{"formula": "γ-germanium nitride", "sg": "Fd3̄m, No. 227", "case": "+1% strain applied along the [001] axis", "xc": "PET-OMAD-S (machine-learned potential)", "mean atomic volume [Å³/atom]": 10.0}
{"formula": "Li4NBr", "sg": "R-3m", "xc": "DFT (LDA)", "mean atomic volume [Å³/atom]": 13.0}
{"formula": "rhombohedral ZnMgLi₂H₆", "sg": "R3, No. 146", "xc": "rev-vdW-DF2", "mean atomic volume [Å³/atom]": 9.1}
{"formula": "orthorhombic In₄PAs₃", "sg": "Amm2, No. 38", "xc": "DFT (PBEsol)", "mean atomic volume [Å³/atom]": 27.5}
{"formula": "trigonal WTiS₂Se₂", "sg": "P3̄m1, No. 164", "case": "at 6 GPa", "xc": "HSE06+D3(BJ)", "mean atomic volume [Å³/atom]": 16.6}
{"formula": "Cu2ZnGeS2Se2", "sg": "Fmm2", "xc": "DFT (r2SCAN)", "mean atomic volume [Å³/atom]": 20.1}
{"formula": "trigonal Zn₃Hg₃S₅Se", "sg": "P3m1, No. 156", "xc": "DFT (PBEsol)", "remark": "doubtful: two programs disagree under PBEsol", "mean atomic volume [Å³/atom]": 22.7}
{"formula": "orthorhombic Nb₂Zr", "sg": "Cmcm, No. 63", "xc": "hybrid DFT (HSE06)", "mean atomic volume [Å³/atom]": 19.5}
{"formula": "ZnP2", "sg": "Pna21", "lab value": "ZnP2 (P43212): volume = 19.82 Å³/atom (diffraction)", "xc": "hybrid DFT (HSE06)", "mean atomic volume [Å³/atom]": 20.0}
{"formula": "cubic InAu₂Ca", "sg": "Fm3̄m, No. 225", "xc": "rSCAN", "mean atomic volume [Å³/atom]": 21.4}
{"formula": "monoclinic NiZr₂Si", "sg": "P2₁/m, No. 11", "xc": "r²SCAN+rVV10", "mean atomic volume [Å³/atom]": 17.3}
{"formula": "rhombohedral AlBAs₂", "sg": "R3m, No. 160", "case": "-2% strain applied along the [11̄00] axis", "xc": "hybrid DFT (HSE06)", "mean atomic volume [Å³/atom]": 17.9}
{"formula": "NbO2", "sg": "R3m", "lab value": "NbO2 (I41/a): volume = 11.72 Å³/atom (diffraction)", "xc": "rVV10", "mean atomic volume [Å³/atom]": 12.6}
{"formula": "tetragonal AuCs₂H₅", "sg": "I4mm, No. 107", "xc": "PET-OMAD-S (machine-learned potential)", "mean atomic volume [Å³/atom]": 22.1}
{"formula": "hexagonal Rh₅Mg", "sg": "P6̄2m, No. 189", "xc": "TM", "mean atomic volume [Å³/atom]": 14.1}
{"formula": "tetragonal RbPN₂", "sg": "I4/mcm, No. 140", "xc": "PET-OMat-S+D3(BJ) (machine-learned potential)", "mean atomic volume [Å³/atom]": 20.3}